{"formula": "Y2AuCuSb4", "sg": "P-4m2", "case": "+2% biaxial strain in the (001) plane", "xc": "DFT (PBEsol)", "cell parameter a [angstrom]": 4.380, "length of lattice vector c [angstrom]": 9.588, "density ρ [g cm⁻³]": 8.352, "average nearest-neighbor distance [angstrom]": 2.951, "shortest Cu–X distance (X in the first shell) [angstrom]": 2.765, "d_max from Cu to its first coordination shell [angstrom]": 3.248}
{"formula": "GeO4Si", "sg": "I41md", "xc": "r2SCAN meta-GGA", "cell parameter a [angstrom]": 6.082, "length of lattice vector c [angstrom]": 5.556, "density ρ [g cm⁻³]": 5.323, "average nearest-neighbor distance [angstrom]": 1.785}
{"formula": "YNi2Si2", "sg": "I4/mmm", "case": "+0.75% biaxial strain in the (001) plane", "xc": "DFT (PBEsol)", "cell parameter a [angstrom]": 3.954, "length of lattice vector c [angstrom]": 9.388, "density ρ [g cm⁻³]": 5.938, "average nearest-neighbor distance [angstrom]": 2.436, "shortest Si–X distance (X in the first shell) [angstrom]": 2.284, "d_max from Si to its first coordination shell [angstrom]": 2.408, "expt.": "unstrained YNi2Si2 (I4/mmm): a = 3.963, c = 9.544 Å (powder X-ray diffraction)"}
{"formula": "CoLa4O7", "sg": "C2/m", "xc": "PBE+U", "cell parameter a [angstrom]": 13.29, "length of lattice vector b [angstrom]": 4.110, "length of lattice vector c [angstrom]": 9.313, "∠(a, c) of the conventional cell [°]": 132.9}
{"formula": "AuCu2", "sg": "P-3m1", "case": "-1% uniaxial strain parallel to [0001]", "xc": "DFT-LDA", "cell parameter a [angstrom]": 2.728, "length of lattice vector c [angstrom]": 6.141, "density ρ [g cm⁻³]": 13.59, "average nearest-neighbor distance [angstrom]": 2.507, "shortest Cu–X distance (X in the first shell) [angstrom]": 2.430, "d_max from Cu to its first coordination shell [angstrom]": 2.728}
{"formula": "Pb2S3Sn", "sg": "P-3m1", "case": "at p = 2 GPa", "xc": "DFT (PBE)", "cell parameter a [angstrom]": 4.162, "length of lattice vector c [angstrom]": 10.20, "density ρ [g cm⁻³]": 6.828, "average nearest-neighbor distance [angstrom]": 2.932, "⟨d_NN⟩ (S site, 6-fold coordination) [angstrom]": 2.944}
{"formula": "Ge3Ni2Pd2Si", "sg": "Pm", "xc": "DFT (PBE)", "cell parameter a [angstrom]": 5.646, "length of lattice vector b [angstrom]": 3.470, "length of lattice vector c [angstrom]": 6.051, "density ρ [g cm⁻³]": 8.071, "average nearest-neighbor distance [angstrom]": 2.395, "∠(a, c) of the conventional cell [°]": 90.34}
{"formula": "O6RuSr2Zr", "sg": "P4/mmm", "case": "-0.5% uniaxial strain parallel to [001]", "xc": "DFT (PBEsol)", "cell parameter a [angstrom]": 5.695, "length of lattice vector c [angstrom]": 3.977, "density ρ [g cm⁻³]": 5.968, "average nearest-neighbor distance [angstrom]": 2.147, "shortest Ru–X distance (X in the first shell) [angstrom]": 1.969, "d_max from Ru to its first coordination shell [angstrom]": 1.988}
{"formula": "O8RuTiW2", "sg": "P2/m", "case": "(001) in-plane biaxial strain of +2%", "xc": "DFT (PBE)", "cell parameter a [angstrom]": 4.925, "length of lattice vector b [angstrom]": 2.923, "length of lattice vector c [angstrom]": 9.391, "density ρ [g cm⁻³]": 7.921, "average nearest-neighbor distance [angstrom]": 1.963, "shortest Ru–X distance (X in the first shell) [angstrom]": 2.040}
{"formula": "AlLa2O6Ru", "sg": "P4/mmm", "case": "at p = 3 GPa", "xc": "DFT (PBEsol)", "cell parameter a [angstrom]": 3.835, "length of lattice vector c [angstrom]": 7.657, "density ρ [g cm⁻³]": 7.399, "average nearest-neighbor distance [angstrom]": 2.047}
{"formula": "BaO6SrTi2", "sg": "P4/mmm", "case": "(110) in-plane biaxial strain of +1.2%", "xc": "DFT (PBEsol)", "cell parameter a [angstrom]": 5.588, "length of lattice vector c [angstrom]": 3.984, "density ρ [g cm⁻³]": 5.564, "average nearest-neighbor distance [angstrom]": 2.135, "shortest Ba–X distance (X in the first shell) [angstrom]": 2.794, "d_max from Ba to its first coordination shell [angstrom]": 2.827}
{"formula": "HfSe8Ti2Zr", "sg": "C222", "xc": "r2SCAN meta-GGA", "cell parameter a [angstrom]": 7.372, "length of lattice vector b [angstrom]": 11.02, "length of lattice vector c [angstrom]": 7.374, "density ρ [g cm⁻³]": 5.528, "average nearest-neighbor distance [angstrom]": 2.570, "shortest Ti–X distance (X in the first shell) [angstrom]": 2.528}
{"formula": "CoZr3Ni2Si3", "sg": "P3m1", "case": "-2% biaxial strain in the (0001) plane", "xc": "DFT (PBE)", "cell parameter a [angstrom]": 3.884, "length of lattice vector c [angstrom]": 11.39, "density ρ [g cm⁻³]": 5.958, "average nearest-neighbor distance [angstrom]": 2.447, "shortest Si–X distance (X in the first shell) [angstrom]": 2.376, "d_max from Si to its first coordination shell [angstrom]": 2.896}
{"formula": "VCoSi", "sg": "Pnma", "case": "-1% biaxial strain in the (001) plane", "xc": "DFT (PBE)", "cell parameter a [angstrom]": 5.897, "length of lattice vector b [angstrom]": 3.516, "length of lattice vector c [angstrom]": 6.878, "density ρ [g cm⁻³]": 6.424, "average nearest-neighbor distance [angstrom]": 2.324, "shortest Co–X distance (X in the first shell) [angstrom]": 2.238, "expt.": "VCoSi (Pnma): a = 5.941 Å (powder, Guinier X-ray diffraction, on the paper's own axes)"}
{"formula": "AlAs2Bi2Ga3", "sg": "Pm", "case": "(001) in-plane biaxial strain of -2%", "xc": "DFT (PBE)", "cell parameter a [angstrom]": 7.302, "length of lattice vector b [angstrom]": 4.215, "length of lattice vector c [angstrom]": 7.571, "density ρ [g cm⁻³]": 6.051, "average nearest-neighbor distance [angstrom]": 2.557, "shortest Al–X distance (X in the first shell) [angstrom]": 2.537}
{"formula": "Hf5TiN6", "sg": "P4/mmm", "xc": "DFT (PBEsol)", "cell parameter a [angstrom]": 3.147, "length of lattice vector c [angstrom]": 13.39, "density ρ [g cm⁻³]": 12.83, "average nearest-neighbor distance [angstrom]": 2.194}
{"formula": "C2NbTa", "sg": "P4/mmm", "xc": "DFT (PBE)", "cell parameter a [angstrom]": 3.170, "length of lattice vector c [angstrom]": 4.476, "density ρ [g cm⁻³]": 11.00, "average nearest-neighbor distance [angstrom]": 2.238}
{"formula": "Cd2MgO4Zn", "sg": "P3m1", "xc": "DFT (PBE)", "cell parameter a [angstrom]": 3.440, "length of lattice vector c [angstrom]": 11.39, "density ρ [g cm⁻³]": 5.385, "average nearest-neighbor distance [angstrom]": 2.048, "shortest Mg–X distance (X in the first shell) [angstrom]": 1.965, "d_max from Mg to its first coordination shell [angstrom]": 2.063}
{"formula": "KMgN2Y", "sg": "P-4m2", "case": "at p = 3 GPa", "xc": "DFT (PBEsol)", "cell parameter a [angstrom]": 4.050, "length of lattice vector c [angstrom]": 6.012, "density ρ [g cm⁻³]": 3.037, "average nearest-neighbor distance [angstrom]": 2.356}
{"formula": "Ge3N8Si3", "sg": "C2", "case": "-2.4% uniaxial strain parallel to [001]", "xc": "DFT-LDA", "cell parameter a [angstrom]": 9.247, "length of lattice vector b [angstrom]": 6.654, "length of lattice vector c [angstrom]": 6.387, "density ρ [g cm⁻³]": 4.825, "average nearest-neighbor distance [angstrom]": 1.750, "shortest Si–X distance (X in the first shell) [angstrom]": 1.719}
{"formula": "N7Sc5Y2", "sg": "R-3m", "case": "(0001) in-plane biaxial strain of +1%", "xc": "DFT-LDA", "cell parameter a [angstrom]": 3.249, "length of lattice vector c [angstrom]": 54.89, "density ρ [g cm⁻³]": 4.969, "average nearest-neighbor distance [angstrom]": 2.273, "shortest Y–X distance (X in the first shell) [angstrom]": 2.356, "d_max from Y to its first coordination shell [angstrom]": 2.356}
{"formula": "Sn3S2Se4", "sg": "C2/m", "case": "C2/m order with 56% unlike pairs", "xc": "PBE+D3(BJ)", "cell parameter a [angstrom]": 19.62, "length of lattice vector b [angstrom]": 3.788, "length of lattice vector c [angstrom]": 5.955, "density ρ [g cm⁻³]": 5.524, "average nearest-neighbor distance [angstrom]": 2.653, "∠(a, c) of the conventional cell [°]": 90.00}
{"formula": "Al2InN5Sc2", "sg": "I4/mmm", "xc": "DFT (PBEsol)", "cell parameter a [angstrom]": 3.114, "length of lattice vector c [angstrom]": 21.67, "density ρ [g cm⁻³]": 5.194, "average nearest-neighbor distance [angstrom]": 2.034, "shortest Al–X distance (X in the first shell) [angstrom]": 1.920, "d_max from Al to its first coordination shell [angstrom]": 2.203}
{"formula": "CuI2P2Ru2", "sg": "F-43m", "case": "-1% uniaxial strain parallel to [111]", "xc": "DFT (PBE)", "cell parameter a [angstrom]": 10.61, "density ρ [g cm⁻³]": 6.469, "average nearest-neighbor distance [angstrom]": 2.368, "shortest P–X distance (X in the first shell) [angstrom]": 2.311, "d_max from P to its first coordination shell [angstrom]": 2.425}
{"formula": "ScRuP", "sg": "P-62m", "case": "+1% biaxial strain in the (0001) plane", "xc": "DFT (PBE)", "cell parameter a [angstrom]": 6.626, "length of lattice vector c [angstrom]": 3.606, "density ρ [g cm⁻³]": 6.430, "average nearest-neighbor distance [angstrom]": 2.542, "shortest P–X distance (X in the first shell) [angstrom]": 2.416, "d_max from P to its first coordination shell [angstrom]": 2.713}
{"formula": "HfFe6Ge6-type LuMn6Sn6", "case": "spin-polarized, FM", "xc": "DFT (PBE)", "cell parameter a [angstrom]": 5.434, "length of lattice vector c [angstrom]": 8.967, "density ρ [g cm⁻³]": 8.812, "average nearest-neighbor distance [angstrom]": 2.759, "expt.": "LuMn6Sn6 (P6/mmm): a = 5.508, c = 8.989 Å (powder X-ray diffraction)"}
{"formula": "Fe", "sg": "I4/mmm", "case": "(001) in-plane biaxial strain of +1.6%", "xc": "DFT (PBE)", "cell parameter a [angstrom]": 2.456, "length of lattice vector c [angstrom]": 3.640, "density ρ [g cm⁻³]": 8.447, "average nearest-neighbor distance [angstrom]": 2.456, "shortest Fe–X distance (X in the first shell) [angstrom]": 2.456, "d_max from Fe to its first coordination shell [angstrom]": 2.516, "expt.": "unstrained Fe (cubic): density = 7.9 g/cm³"}
{"formula": "2H-LiNbS2", "sg": "P63/mmc", "case": "at 8 GPa", "xc": "DFT (PBE)", "cell parameter a [angstrom]": 3.296, "length of lattice vector c [angstrom]": 12.44, "density ρ [g cm⁻³]": 4.653, "average nearest-neighbor distance [angstrom]": 2.451, "shortest Nb–X distance (X in the first shell) [angstrom]": 2.469, "d_max from Nb to its first coordination shell [angstrom]": 2.469, "expt.": "LiNbS2 (P63/mmc) at ambient pressure: a = 3.331, c = 12.9 Å"}
{"formula": "BaO8TiV2", "sg": "I-4m2", "xc": "DFT-LDA", "cell parameter a [angstrom]": 7.197, "length of lattice vector c [angstrom]": 6.039, "density ρ [g cm⁻³]": 4.407, "average nearest-neighbor distance [angstrom]": 1.813, "shortest Ti–X distance (X in the first shell) [angstrom]": 2.113, "d_max from Ti to its first coordination shell [angstrom]": 2.204}
{"formula": "H4HfV2", "sg": "I41/a", "case": "(001) in-plane biaxial strain of -1%", "xc": "r2SCAN meta-GGA", "cell parameter a [angstrom]": 5.337, "length of lattice vector c [angstrom]": 7.880, "density ρ [g cm⁻³]": 8.418, "average nearest-neighbor distance [angstrom]": 1.821, "shortest V–X distance (X in the first shell) [angstrom]": 1.788, "d_max from V to its first coordination shell [angstrom]": 1.815}
{"formula": "GeSi", "sg": "R3m", "xc": "DFT (PBEsol)", "cell parameter a [angstrom]": 7.856, "length of lattice vector c [angstrom]": 9.630, "density ρ [g cm⁻³]": 3.899, "average nearest-neighbor distance [angstrom]": 2.388, "shortest Ge–X distance (X in the first shell) [angstrom]": 2.406, "d_max from Ge to its first coordination shell [angstrom]": 2.442}
{"formula": "rhombohedral Al4C3", "sg": "R-3m", "xc": "DFT (PBEsol)", "cell parameter a [angstrom]": 3.339, "length of lattice vector c [angstrom]": 24.99, "density ρ [g cm⁻³]": 2.973, "average nearest-neighbor distance [angstrom]": 1.966, "shortest C–X distance (X in the first shell) [angstrom]": 1.920, "d_max from C to its first coordination shell [angstrom]": 2.170, "expt.": "a = 3.32, c = 24.95 Å (D7_1), density = 2.99 g/cm³ (specific gravity)"}